First-principles data

Y$_{4}$PbGe$_{3}$O$_{14}$ (space group R$\bar{3}$m, #166)
functional: r²SCAN
density: 6.46 g/cm³
energy above competing phases: 10 meV/atom
cohesive energy: 5.92 eV/atom

ScTlOF$_{2}$ (space group P4/mmm, #123)
functional: PBEsol
calculated least direct gap: 2.80 eV

B2 MgAg (space group Pm-3m)
functional: PBE
calculated band gap: 0.0 eV
measured: band gap = 0 eV (metallic, no gap)

NbON (space group I41md)
functional: r²SCAN
formation energy: -1.9 eV/atom

K$_{2}$CdTe$_{2}$O$_{6}$ (space group R$\bar{3}$m, #166)
functional: r²SCANh
calculated band gap: 4.8 eV

RbKSe3 (space group Cmc21)
functional: r²SCAN
electronic permittivity: 5.28

Ni$_{3}$Th$_{7}$ (space group P6$_{3}$mc, #186)
functional: r²SCAN
volume: 26 Å³/atom
measured: volume = 26.23 Å³/atom (diffraction)

Ti$_{4}$ScC$_{2}$N$_{3}$ (space group R$\bar{3}$m, #166)
functional: r²SCAN
formation energy: -1.6 eV/atom

lithium antimonate (space group Pnna, #52)
functional: r²SCAN
density: 5.42 g/cm³
energy above competing phases: -51 meV/atom
cohesive energy: 4.38 eV/atom

AlCs$_{2}$BS$_{4}$ (space group P2/c, #13)
functional: r²SCAN+rVV10
formation energy: -1.3 eV/atom

SrUO4 (space group Cmmm)
functional: r²SCAN
calculated band gap: 2.2 eV

Pd$_{2}$Mg$_{2}$Sr (space group I4/mmm, #139)
functional: r²SCAN
phonon-limited resistivity at 300 K along the best direction in r2SCAN: 5.38 μΩ cm
ratio of the highest to the lowest resistivity by direction in r2SCAN: 1.32
phonon-limited resistivity at 77 K by Ziman's formula in r2SCAN: 1.14 μΩ cm
rise of the phonon-limited resistivity with temperature at 300 K in r2SCAN: 0.358 % per K
Drude lifetime of the electrons at 300 K in r2SCAN: 27.0 fs
plasma energy in r2SCAN: 5.31 eV

CuCaI (space group P$\bar{3}$m1, #164)
functional: r²SCAN+rVV10
density: 4.42 g/cm³
energy above competing phases: 116 meV/atom
cohesive energy: 3.46 eV/atom
states at Fermi level: 0.23 per eV per atom

ZrAgCsSe$_{3}$ (space group Cmcm, #63), element: Cs
functional: a learned potential, harmonic, on a structure that the potential relaxed and DFT didn't
lowest optical phonon at Γ (negative if imaginary) by a learned potential: -75 cm⁻¹
highest phonon at Γ without the LO shift by a learned potential: 227 cm⁻¹
lowest phonon among the waves that double the cell (negative if imaginary) by a learned potential: -74 cm⁻¹
most imaginary phonon (negative, or 0 if there is none) by a learned potential: -75 cm⁻¹
top of the phonon spectrum by a learned potential: 243 cm⁻¹

BiOAt (space group R-3m)
functional: HSE06
calculated least direct gap: 2.13 eV

BeLiNaF$_{4}$ (space group R$\bar{3}$, #148)
functional: r²SCAN
formation energy: -3.3 eV/atom

TlLa$_{2}$H$_{2}$ (space group I4/mmm, #139)
functional: r²SCAN
plasma energy in r2SCAN: 3.27 eV
resistivity at 300 K of a square wire 8 nm wide in r2SCAN: 69.7 μΩ cm
phonon-limited resistivity at 77 K by Ziman's formula in r2SCAN: 12.20 μΩ cm
rise of the phonon-limited resistivity with temperature at 300 K: 0.355 % per K
Drude lifetime of the electrons at 300 K in r2SCAN: 8.5 fs
ratio of the highest to the lowest resistivity by direction in r2SCAN: 1.6

Sn$_{2}$CoY (space group Cmcm, #63)
functional: r²SCAN
largest atomic moment: 0.95 μB
magnetisation: 0.00 T
size of the spin polarisation at Fermi level: 0.0 %

CdAsP (space group I2$_{1}$2$_{1}$2$_{1}$, #24)
functional: r²SCAN, averaged at 300 K
mean hole mass: 0.57 mₑ

Zn$_{8}$BN (space group P3m1, #156)
functional: PBEsol
volume: 14 Å³/atom

Ti2WMo3Re4 (space group R-3m)
functional: r²SCAN
mean absorption of a small sphere in water from 700 to 1350 nm: 3.5 μm² per μm³
mean absorption of a small sphere in water from 400 to 700 nm: 9.4 μm² per μm³

PbHgTaSb (space group P4/nmm, #129)
functional: r²SCAN
magnetic moment: 0.0 μB/atom

SnHf$_{2}$N$_{4}$ (space group Fd$\bar{3}$m, #227)
functional: HSE06
magnetic moment: 0.0 μB/atom

TiCa$_{2}$O$_{4}$ (space group P2$_{1}$/c, #14)
functional: r²SCAN
density: 3.67 g/cm³
energy above competing phases: 24 meV/atom
cohesive energy: 6.25 eV/atom